{"formula": "tetragonal BaCO3 (barium carbonate)", "sg": "P-421m", "xc": "hybrid DFT (HSE06)", "average volume per atom [Å3/atom]": 14, "measured": "BaCO3 (Pnma): volume 15.19 Å³/atom (diffraction)"}
{"formula": "cubic PtV3", "sg": "Pm-3m", "xc": "DFT (PBE)", "average volume per atom [Å3/atom]": 14, "measured": "volume 15.04 Å³/atom (diffraction)"}
{"formula": "trigonal ordered IrSeBr0.5Cl0.5", "sg": "P3m1", "xc": "r²SCAN+rVV10", "average volume per atom [Å3/atom]": 21}
{"formula": "hexagonal PbHgSr", "sg": "P63mc", "xc": "DFT (r2SCAN)", "average volume per atom [Å3/atom]": 31}
{"formula": "Be3P4O13", "sg": "P1", "xc": "DFT (r2SCAN)", "average volume per atom [Å3/atom]": 12}
{"formula": "LaMnCoGe2", "sg": "I-4m2", "xc": "DFT (r2SCAN)", "average volume per atom [Å3/atom]": 18}
{"formula": "GdB2", "sg": "C2/m", "xc": "DFT (r2SCAN)", "average volume per atom [Å3/atom]": 13}
{"formula": "chalcopyrite InAlAs2", "sg": "I-42d", "xc": "r²SCAN+rVV10", "average volume per atom [Å3/atom]": 25}
{"formula": "orthorhombic ScHoO2Cl2", "sg": "Pmma", "xc": "r²SCAN+rVV10", "average volume per atom [Å3/atom]": 16}
{"formula": "orthorhombic TlVO3 (thallium(I) metavanadate)", "sg": "Pbcm", "xc": "DFT (r2SCAN)", "average volume per atom [Å3/atom]": 17}
{"formula": "monoclinic MoCr3O8", "sg": "P2", "xc": "r²SCAN+U", "average volume per atom [Å3/atom]": 10}
{"formula": "CoNi3B2", "sg": "Fmm2", "xc": "DFT (r2SCAN)", "average volume per atom [Å3/atom]": 9}